* PdNi (R3̄m, no. 166): PBE formation energy per atom 0.06 eV atom⁻¹
* TiTa (Cmmm, no. 65), -0.8% uniaxial deformation along [100]: revPBE V/N 17.9 Å3/atom
* TaV2W3 (Cmmm), +1.5% uniaxial strain along [100], other dimensions held: LDA average DOS within approximately ±0.2 eV of the Fermi level 0.770 states/eV per atom, tension-positive uniaxial stress 5.830 GPa
* 10H-ZnS, under 4.5 GPa: Stillinger-Weber (force field) V/N 18.9 Å3/atom [measured: ZnS (10-layer polytype, P63mc) at ambient pressure: volume 19.76 Å³/atom (diffraction)]
* HfS₃, 2D slab: PBE electron affinity 4.92 eV
* alpha-cristobalite SiO₂ (P4₁2₁2, no. 92), biaxial ε∥ = -0.75%, (001) plane: PBEsol (remark: doubtful) lowest Γ-point phonon frequency excluding acoustic modes (imaginary reported as negative) 35.34 cm-1
* CoPtPdZn (Pmm2), +2% biaxial strain in the (100) plane: PBE distance from palladium to the furthest atom in its first coordination sphere 2.914 Å, strain perpendicular to the (100) plane -1.357 %
* Sr₂HfPbO₆ (Fm3̄m, no. 225), under 3 GPa: r2SCAN unit cell dimension a 8.279 Å, crystal density 7.688 g cm⁻³, mean NN distance 2.217 Å
* ZrTi₃Si₈ (Amm2, no. 38), -1.5% uniaxial deformation along [100]: PBEsol elastic strain energy 2.745 meV/atom, tension-positive uniaxial stress -4.059 GPa
* PbGe (F4̄3m, no. 216): PBE crystal density 6.946 g cm⁻³, mean NN distance 2.790 Å, unit cell dimension a 6.444 Å, mean distance d_avg of the 4 nearest atoms from the Pb site 2.790 Å
* ZrTi3Si4 (Pmm2): PBE formation energy per atom -0.51 eV atom⁻¹
* chalcopyrite BeSnAs₂, +1% uniaxial deformation along [110]: r2SCAN V/N 22.4 Å3/atom
* Pb₃ZrTi₂O₉ (Cmm2, no. 35), +1.2% uniaxial deformation along [010]: PBE calculated Eg (direct) 2.937 eV
* Cr₂AlVSe₆ (R3, no. 146), with the lattice vectors of Cr₂AlNbSe₆: rSCAN largest local spin magnetic moment μ_spin 3.143 μB
* LuAgS₂ (I4₁/amd, no. 141), biaxial ε∥ = -1.6%, (100) plane: PET-OMat-S (machine-learned potential) V/N 20.9 Å3/atom
* Sn₂SSe (R3̄m, no. 166): LAK (remark: doubtful: it includes the strain energy of another functional's geometry) formation energy per atom -0.32 eV atom⁻¹